Simulation summary

orthorhombic Sc3Hf3FeTe2 in Amm2, No. 38 | DFT-PBE (remark: doubtful) | mean distance to the nearest neighbour 2.773 Å | lattice constant a 3.663 Å | lattice constant b 13.56 Å | lattice constant c 7.712 Å | mean distance from Hf to its 2 nearest neighbours 2.621 Å
CuPt-type In0.5Ga0.5P, (11-20) slab, 7.9-Å-thick slab | DFT (LDA) | calculated band gap 0.92 eV; vs observed: bulk In0.5Ga0.5P (R3m): band gap 1.8 eV (spontaneously ordered sample, approximate value)
rocksalt ZrC, V_Zr^{0} center, 32-atom host supercell | DFT-PBEsol | mean outward shift of the defect site's first shell of neighbours 0.100 Å | largest shift of a host atom 0.100 Å
cubic PdSe2 in Pa-3, No. 205, Ag_Pd center, sublattice concentration 1/8 | DFT-PBEsol | substitution energy 0.74 eV
tetragonal K2NO8I in I-4m2, No. 119 | DFT-PBEsol | calculated band gap 0.00 eV
monoclinic ordered TiTaSi1.5Ge0.5 in Pm, No. 6 | DFT-PBE | density of states within about 0.4 eV of the Fermi level 0.615 states/eV per atom
SnSb2S2Te2, S_Te^{0} center (next to 3 Sb) in a sheet, -0.5% in-plane biaxial strain, 28-atom supercell | DFT-HSE06 | calculated widest gap near the Fermi level 0.535 eV | calculated gap between filled and empty levels 0.535 eV
HfZrTiSiO8 in I-4m2 | DFT-PBE | density 5.566 g/cm³ | mean distance to the nearest neighbour 1.794 Å | lattice constant a 6.744 Å | lattice constant c 6.214 Å | mean distance from Zr to its 8 nearest neighbours 2.236 Å | mean distance from Hf to its 8 nearest neighbours 2.221 Å
trigonal Nb3W2Mo in P3m1, No. 156, (11-20) slab, 6.8-Å-thick slab | DFT-PBE | mean distance to the nearest neighbour 2.735 Å | distance between the film's outermost nuclei 4.643 Å | shortest distance between two atoms 2.699 Å
cubic HfCu in Pm-3m, No. 221, (110) slab, 6.8-Å-thick slab | DFT-PBEsol | work function 4.11 eV
LiBeAs in P4/nmm, (001) surface, 6.1 Å film | PBEsol+D3(BJ) | surface energy 0.73 J/m²
orthorhombic GaAl2 in Immm, No. 71, (001) slab, 8.7-Å-thick slab | PET-OMAD-S (machine-learned potential) | surface energy 1.04 J/m²
monoclinic CuCrBr4 in P2/m, No. 10, S_Br center (next to 1 Cr and 2 Cu), sublattice concentration 1/16 | HSEsol | net spin moment of the cell 11 μB | largest spin moment on one atom 3.008 μB
rocksalt LaSb in Fm-3m, No. 225, Ba_La center, sublattice concentration 1/16 | MACE-MPA-0 (machine-learned potential) | substitution energy 1.15 eV
tetragonal CoAu in P4/mmm, No. 123 | DFT-PBEsol | magnetic moment 0.86 μB per atom
rhombohedral InGaScAlO6 in R3, No. 146 | SevenNet-l3i5 (machine-learned potential) | elastic constant C44 76.73 GPa | highest zone-centre vibration of the computed cell 654.2 cm⁻¹ | energy of mixing from InGaAl2O6 and InGaSc2O6 in the R3 structure 21.56 meV/atom | Poisson's ratio (Hill average) 0.305 | longitudinal speed of sound in a polycrystal 7.402 km/s | transverse speed of sound in a polycrystal 3.919 km/s
cubic ordered In0.75Ga0.25P in P-43m, No. 215 | DFT (LDA) | calculated widest gap near the Fermi level 0.586 eV | calculated gap between filled and empty levels 0.586 eV; vs observed: In0.75Ga0.25P (P63mc): band gap 1.6 eV (nanostructure, 10 K, photoluminescence assigned to band-to-band emission)
Hf2ZrS3Se3, Zr_Hf^{0} center (next to 2 S and 4 Se) in a sheet, 27-atom host supercell | PBE0@PBE | calculated widest gap near the Fermi level 2.379 eV | calculated gap between filled and empty levels 2.379 eV
rhombohedral GeSb2Se2Te2 in R3m, No. 160, sheet, thickness 1 layer | LDA+SOC | calculated band gap 0.21 eV
CrSiTe3, sheet | HSEsol | calculated widest gap near the Fermi level 1.089 eV | calculated gap between filled and empty levels 1.089 eV | largest spin moment on one atom 3.452 μB
V2Si3C5 in P3m1, neutral C-on-Si antisite (site 2 of 3), 40-atom cell | DFT-PBE | density of states within about 0.4 eV of the Fermi level 0.384 states/eV per atom | spin polarisation near the Fermi level 9.05 % | net spin moment of the cell 1.379 μB | largest spin moment on one atom 0.204 μB
Hf5CPN3 in Cm | PET-OMat-S (machine-learned potential) | formation energy -1.39 eV per atom
1T-PtSe2 in P-3m1, No. 164, Se_i^{0} center, +1.6% biaxial strain in the (0001) plane, 27-atom supercell | DFT-PBE | density of states within about 0.4 eV of the Fermi level 0.382 states/eV per atom
SnSi5 in Imm2 | DFT-PBE (remark: doubtful) | electron effective mass 0.27 electron masses